Computed values

[DFT (PBE)] ilmenite-type MgGeO3 (R-3), (0001) surface, 4.6 Å film: electron affinity = 1.83 eV
[DFT (PBE)] KMo3Te3 (P63/m), (0001) surface, 11.4 Å film: calculated band gap = 0.00 eV
[DFT (PBEsol)] monoclinic InAl₂As₂Sb (Cm): density = 4.610 g/cm³, mean distance to the nearest neighbour = 2.525 Å, mean distance from In to its 4 nearest neighbours = 2.704 Å
[DFT (r2SCAN)] hcp titanium(0001) slab, 11.5 Å film (remark: doubtful: it includes the strain energy of another functional's geometry): surface energy = 2.22 J/m2 [lab value: Ti (P63/mmc): mean surface energy = 1.7 J/m²]
[DFT (PBEsol)] orthorhombic SRO: calculated band gap = 0.00 eV [lab value: band gap = 0 eV (a metal, no gap)]
[DFT (PBE)] rhombohedral In₂PSb(11-20) slab (R3m), 4.4 Å film: ionization potential = 5.08 eV
[DFT (LDA)] rhombohedral Cd₆Hg₂SeSTe₆ (R3m): formation energy = -0.33 eV/atom
[DFT (LDA)] wurtzite zinc sulfide (P6₃mc), S-site As, 1 in 18 (remark: doubtful: it includes the strain energy of another functional's geometry): substitution energy = 2.91 eV
[DFT (PBEsol)] cubic B₄PN₃ (P-43m): calculated band gap = 1.54 eV
[DFT (PBEsol)] triclinic Sn₂Ge₅Si₅ (P1), neutral Sn-on-Si antisite defect (site 1 of 5), 36-atom cell, from the pure elements: formation energy = -0.07 eV
[HSE06@PBE] zinc-blende GaAs (F-43m): calculated band gap = 0.77 eV [lab value: band gap = 1.42 eV (zincblende, 300 K, spectroscopic ellipsometry)]
[rev-vdW-DF2] α-LiSiNO(100) slab, 7.8 Å film: calculated smallest direct gap = 3.529 eV
[PBE0@PBE] cubic indium phosphide(110) slab (F-43m), 6.3 Å film: calculated smallest direct gap = 2.413 eV [lab value: bulk InP (zincblende, F-43m): band gap = 1.34 eV (300 K, direct)]
[DFT (PBE)] MoNiSi, (110) film, about 10 Å thick (on the ordered crystal's own axes), with V for the outermost Mo: density of states within about 0.2 eV of the Fermi level = 1.304 states/eV per atom, spin polarisation near the Fermi level = 36.56 %, largest spin moment on one atom = 1.645 μB
[DFT (PBE)] orthorhombic tridymite (silica) (C222₁), (110) facet, 13.0 Å film: electron affinity = 4.87 eV [lab value: SiO2 (phase not stated): electron affinity = 0.9 eV]
[DFT (PBEsol)] tetragonal CsKH₂F₄(100) slab (I422), 14.8 Å film (remark: doubtful: the cells may differ in a second way, such as a distortion that only some of them made, so their differences needn't come from the stated change): electron affinity = 1.12 eV
[SevenNet-0 (machine-learned potential)] hexagonal Ta₂NbN₃(10-10) slab (P-62m), 9.0 Å film: surface energy = 1.94 J/m2
[PBE+D3(BJ)] TiPS3 (R-3) (remark: doubtful): magnetic moment = 0.08 μB/atom
[PBE+rVV10L] tetragonal RuCuAl₄(100) slab (P4/nmm), 10.3 Å film: calculated band gap = 0.00 eV
[AM05] cuprite cuprous oxide(111) slab, 7.3 Å film: surface energy = 0.96 J/m2
[DFT (r2SCAN)] orthorhombic HfTi₇Si₈ (Fmmm), neutral Ti vacancy (site 2 of 4), 32-atom cell: density of states within about 0.4 eV of the Fermi level = 0.557 states/eV per atom
[DFT (PBEsol)] zinc-blende tin carbide: calculated band gap = 0.78 eV
[DFT (PBE)] monoclinic TaAsP(100) slab (C2/m), 12.0 Å film: work function = 4.67 eV
[r²SCAN+SOC] LaPt2GeSi, (010) film, about 11 Å thick ({100} on the underlying tetragonal axes), with Lu for the outermost La: work function = 4.51 eV